{"compound": "WMoN", "space_group": "R3m", "method": "GGA-PBEsol", "volume per atom [Å³ per atom]": 11.9}
{"compound": "intermetallic NbNi4", "space_group": "I4/m", "method": "GGA-PBEsol", "volume per atom [Å³ per atom]": 11.6}
{"compound": "NiGeS2", "space_group": "P-3m1", "method": "MACE-MPA-0 (machine-learned potential)", "volume per atom [Å³ per atom]": 17.0}
{"compound": "2H-CuAlO2", "space_group": "P63/mmc", "method": "SevenNet-l3i5 (machine-learned potential)", "volume per atom [Å³ per atom]": 10.2, "experimental value": "volume 9.99 Å³/atom (diffraction)"}
{"compound": "Ir2Pt2GeSi3", "space_group": "Pm", "system": "(001)-plane biaxial strain: -1%", "method": "PET-OMat-S (machine-learned potential)", "volume per atom [Å³ per atom]": 15.1}
{"compound": "MgZnO2 (magnesium zinc oxide)", "space_group": "Cm", "method": "LDA", "volume per atom [Å³ per atom]": 11.6}
{"compound": "Sc2AsPO8", "space_group": "I-4m2", "system": "(001)-plane biaxial strain: +1.5%", "method": "r²SCAN", "volume per atom [Å³ per atom]": 11.3}
{"compound": "Ba2ZrTiO6 (barium zirconium titanium oxide)", "space_group": "Fm-3m", "system": "(001)-plane biaxial strain: +2%", "method": "GGA-PBEsol", "volume per atom [Å³ per atom]": 13.9}
{"compound": "intermetallic CaGa2", "space_group": "P63/mmc", "method": "optB88-vdW", "volume per atom [Å³ per atom]": 21.6}
{"compound": "Sn", "space_group": "P63/mmc", "system": "(11-20)-plane biaxial strain: -0.8%", "method": "GFN1-xTB (tight binding)", "volume per atom [Å³ per atom]": 34.2, "experimental value": "unstrained Sn (I41/amd): volume 27.05 Å³/atom (diffraction)"}
{"compound": "Ni3PdGe4", "space_group": "Pm", "method": "SevenNet-0 (machine-learned potential)", "volume per atom [Å³ per atom]": 14.4}
{"compound": "Co2RuO4 (cobalt ruthenium oxide)", "space_group": "Imma", "system": "ε_[010] = +2%, uniaxial", "method": "GGA-PBE", "volume per atom [Å³ per atom]": 10.3}
{"compound": "MoCrSb4 (molybdenum chromium antimonide)", "space_group": "P2/m", "system": "(001)-plane biaxial strain: -0.5%", "method": "PET-OMat-S (machine-learned potential)", "volume per atom [Å³ per atom]": 23.2}
{"compound": "Au", "space_group": "Im-3m", "method": "r²SCAN+D3(BJ)", "volume per atom [Å³ per atom]": 17.5, "experimental value": "Au (Fm-3m): volume 16.96 Å³/atom (diffraction)"}
{"compound": "fluorite CdF2", "system": "(001)-plane biaxial strain: -2.4%", "method": "GGA-PBE", "volume per atom [Å³ per atom]": 13.4, "experimental value": "unstrained CdF2 (Fm-3m): volume 13.03 Å³/atom (diffraction)"}
{"compound": "Fe7Co", "space_group": "Im-3m", "system": "-1% uniaxial strain along [110]", "method": "GGA-PBE", "volume per atom [Å³ per atom]": 11.4}
{"compound": "hexagonal NiSe", "space_group": "P63/mmc", "system": "(11-20)-plane biaxial strain: -1%", "method": "vdW-DF-cx", "volume per atom [Å³ per atom]": 15.3, "experimental value": "unstrained NiSe (P63/mmc): volume 15.51 Å³/atom (diffraction)"}
{"compound": "W2MoO9 (tungsten molybdenum oxide)", "space_group": "Cmmm", "method": "GGA-PBE", "volume per atom [Å³ per atom]": 14.0}
{"compound": "NaGaSeTe", "space_group": "R3m", "method": "PBE+D3(BJ)", "remark": "doubtful", "volume per atom [Å³ per atom]": 30.1}
{"compound": "SrTiO3 (strontium titanium oxide)", "space_group": "R3m", "method": "SCAN", "volume per atom [Å³ per atom]": 12.0, "experimental value": "SrTiO3 (Pm-3m): volume 11.91 Å³/atom (diffraction)"}
{"compound": "Cd2Zn3Se2Te3", "space_group": "R3m", "method": "GGA-PBE", "volume per atom [Å³ per atom]": 29.6}
{"compound": "Sr2ZrSnO6 (strontium zirconium tin oxide)", "space_group": "P4/m", "method": "rigid-ion Morse (force field)", "volume per atom [Å³ per atom]": 13.8}
{"compound": "In3GaAs4 (indium gallium arsenide)", "space_group": "R3m", "system": "ε_[0001] = +3.6%, uniaxial", "method": "GGA-PBE", "volume per atom [Å³ per atom]": 28.8}
{"compound": "CdMnTe2 (cadmium manganese telluride)", "space_group": "Cm", "system": "(001)-plane biaxial strain: +1.5%", "method": "CHGNet 0.3.0 (machine-learned potential)", "volume per atom [Å³ per atom]": 34.4}